First-principles data

AgAlGeSeS3 (space group P1) was studied in WC, where its formation energy from the elements equals -0.6 eV/atom. trigonal Au$_{2}$BaMgO$_{8}$V$_{2}$ (space group P-3, trigonal) was studied in PBEsol+U, where its directional harmonic mean hole mass ⟨1/m$_{h}$*⟩⁻¹ equals 1.520 m₀. orthorhombic AlAs$_{3}$In$_{4}$Sb$_{2}$ (space group Imm2, orthorhombic) was studied in DFT (PBEsol) (remark: without LO-TO splitting), where its maximum zone-center phonon frequency (no LO-TO splitting) equals 320 cm⁻¹. Within LAK, hexagonal zirconium silicide (Zr$_{3}$Si$_{5}$) (space group P-62m, hexagonal) is found to have a calculated band gap E$_{g}$ of 0.0 eV. rhombohedral AsIr$_{4}$Sb$_{3}$Se$_{4}$ (space group R3, rhombohedral) was studied in WC (remark: doubtful: it includes the strain energy of another functional's geometry), where its E$_{mix}$ (ref. IrSbSe and IrAsSe, both P213) equals 21.94 meV per atom. Within SevenNet-l3i5 (machine-learned potential), BaSn2O3 (space group C2/c) (remark: without LO-TO splitting) is found to have a maximum zone-center phonon frequency (no LO-TO splitting) of 477 cm⁻¹. Within hybrid DFT (HSE06), tetragonal MgPdGa intermetallic (space group I4mm, tetragonal) is found to have a DOS within ~0.2 eV of E$_{F}$ of 0.243 states/eV per atom and an average Fermi velocity of 9.991 10⁵ m/s. orthorhombic ordered CaS$_{0.25}$Se$_{0.75}$ (space group Cmmm, orthorhombic) ((001) plane strained biaxially by -2.4%) was studied in hybrid DFT (HSE06), where its calculated band gap E$_{g}$ equals 2.9 eV. tetragonal Zr$_{3}$MoCu$_{2}$ intermetallic (space group P4/mmm, tetragonal) was studied in DFT (PBEsol), where its basal-plane ρλ equals 10.28 10⁻¹⁶ Ω m², its ρ × λ parallel to the c axis equals 15.52 10⁻¹⁶ Ω m², its Poisson's ratio ν$_{H}$ in the Hill approximation equals 0.375, its longitudinal acoustic velocity (polycrystalline average) equals 4.816 km s⁻¹, its transverse sound velocity v$_{t}$ of the polycrystalline aggregate equals 2.155 km s⁻¹ and its elastic Debye temperature θ$_{D}$ equals 279.8 K. Within DFT (PBEsol), CaHg3F8 (space group Pm-3m) is found to have an ε(0) of 10. Within DFT (r2SCAN), tetragonal As$_{2}$CsMg$_{4}$P (space group P4/mmm, tetragonal) ((100) plane strained biaxially by -1%) (remark: without LO-TO splitting) is found to have a maximum zone-center phonon frequency (no LO-TO splitting) of 327 cm⁻¹. trigonal CsHKSb (space group P3m1, trigonal) was studied in DFT (LDA), where its directional harmonic mean hole mass ⟨1/m$_{h}$*⟩⁻¹ equals 1.122 m₀. monoclinic RbSiH$_{3}$ (rubidium silanide) (space group P2$_{1}$/m, monoclinic) was studied in DFT (r2SCAN), where its cell volume per atom equals 18 A^3/atom. monoclinic ordered Sb$_{2}$Te$_{1.25}$S$_{1.75}$ (space group Pm, monoclinic) was studied in r²SCAN+D3(BJ), where its electron effective mass m* equals 0.28 m₀. Within DFT (r2SCAN), orthorhombic yttrium rhodium carbide (YRhC$_{2}$) (space group Amm2, orthorhombic) (under uniaxial strain of +2% in the [010] direction, other dimensions fixed) is found to have a DOS within ~0.2 eV of E$_{F}$ of 0.179 states/eV per atom, an energy relative to the unstrained structure of 5.711 meV per atom and a uniaxial stress σ (positive in tension) of 6.739 GPa. Within PET-OMat-S (machine-learned potential), rhombohedral Al$_{7}$As$_{2}$P$_{3}$Sb$_{2}$ (space group R3m, rhombohedral) is found to have a formation energy from the elements of -0.4 eV/atom. Ca3WO6 (space group P21/c) (+1.5% shear strain between [100] and [010]) was studied in hybrid DFT (HSE06), where its calculated band gap E$_{g}$ equals 4.7 eV. Measurements on unstrained Ca3WO6 (P21/c) find a band gap of 3.6 eV (powder, diffuse reflectance). trigonal ZrVMo intermetallic (space group P3m1, trigonal) was studied in optPBE-vdW, where its calculated band gap E$_{g}$ equals 0.0 eV. Cu2In2SSeTe2 (space group P1, #1) was studied in DFT (r2SCAN), where its highest Γ-point phonon frequency of the simulation cell equals 281.2 cm⁻¹ and its E$_{mix}$ (ref. Cu$_{2}$In$_{2}$SSe$_{3}$ and Cu$_{2}$In$_{2}$STe$_{3}$, both C2) equals 3.306 meV per atom. Within DFT (PBEsol), Ga2AlPSb2 (space group P3m1) (+1.5% uniaxial strain along [1-100]) is found to have a calculated band gap E$_{g}$ of 0.0 eV. tetragonal strontium rhodium silicide (SrRhSi) (space group P4/nmm, tetragonal) was studied in hybrid DFT (HSE06), where its cell volume per atom equals 25 A^3/atom. Within vdW-DF-cx, hexagonal rubidium zinc arsenide (RbZnAs) (space group P6$_{3}$/mmc, hexagonal) is found to have a formation energy from the elements of -0.5 eV/atom. tetragonal calcium silver arsenide (CaAgAs) (space group I4/mmm, tetragonal) (lattice parameters set to CaLiAs values) was studied in hybrid DFT (HSE06), where its DOS within ~0.2 eV of E$_{F}$ equals 0.245 states/eV per atom. Within DFT (PBEsol), monoclinic CdHgS$_{3}$SeZn$_{2}$ (space group Pm, monoclinic) ((001) plane strained biaxially by +1.2%) (remark: without LO-TO splitting) is found to have a maximum zone-center phonon frequency (no LO-TO splitting) of 307 cm⁻¹. rhombohedral yttrium scandium indium nitride (Y$_{2}$Sc$_{3}$In$_{2}$N$_{7}$) (space group R3m, rhombohedral) ((0001) plane strained biaxially by -4.5%) was studied in hybrid DFT (HSE06), where its out-of-plane strain normal to (0001) equals 2.267 %. monoclinic C$_{2}$KN$_{2}$Na (space group C2/c, monoclinic) was studied in DFT (r2SCAN) (remark: doubtful), where its directional harmonic mean hole mass ⟨1/m$_{h}$*⟩⁻¹ equals 3.210 m₀. Within SevenNet-l3i5 (machine-learned potential), HfMoCo4 (space group F-43m) is found to have a cell volume per atom of 13 A^3/atom. Within DFT (PBEsol), triclinic AgAlS$_{3}$SnTe (space group P1, triclinic) (remark: doubtful) is found to have a directional harmonic mean hole mass ⟨1/m$_{h}$*⟩⁻¹ of 1.028 m₀. rhombohedral Al$_{2}$NP (space group R3m, rhombohedral) (at p = 7.5 GPa) was studied in DFT (LDA), where its calculated band gap E$_{g}$ equals 0.0 eV. HgZnSeTe (space group Cc) was studied in PET-OMAD-S (machine-learned potential), where its incompressibility equals 49 GPa. Within Stillinger-Weber (force field), rhombohedral CdS (cadmium sulfide) (space group R3m, rhombohedral) (remark: without LO-TO splitting) is found to have a maximum zone-center phonon frequency (no LO-TO splitting) of 383 cm⁻¹. When CdS (F-43m) is measured, the highest zone-centre phonon is 246 cm⁻¹ (film, 4.1 nm, 100 K, in situ resonant Raman). Within hybrid DFT (HSE06), MgTlO6I (space group P312) (remark: without LO-TO splitting) is found to have a maximum zone-center phonon frequency (no LO-TO splitting) of 744 cm⁻¹.